First-principles data

[DFT-PBE] InGa₂BP₄ (No. 156): E_form = -0.10 eV/atom
[rSCAN] Ta₅HfN₆ (No. 189) (remark: doubtful: it includes the strain energy of another functional's geometry): E_form = -1.46 eV/atom
[DFT-PBE] MgAgHgSn (No. 216) (remark: doubtful: it includes the strain energy of another functional's geometry): E_form = 0.07 eV/atom
[SevenNet-l3i5 (machine-learned potential)] KNbO₃ (No. 148): E_form = -2.44 eV/atom [lab value: KNbO3 (orthorhombic perovskite, Amm2): formation enthalpy -1336 kJ/mol (powder, 298 K, oxide melt solution calorimetry with thermochemical cycle)]
[DFT (r2SCAN)] LaScAl₂O₆ (No. 155) (remark: doubtful: it includes the strain energy of another functional's geometry): E_form = -3.55 eV/atom
[DFT-PBEsol] BaMg₄Si₃ (No. 123) (remark: doubtful: it includes the strain energy of another functional's geometry): E_form = -0.30 eV/atom
[rev-vdW-DF2] SnPbSSe (No. 156): E_form = -0.43 eV/atom
[PBE+U] ordered Ba₀.₅Sr₀.₅V₂O₄ (No. 4): E_form = -2.62 eV/atom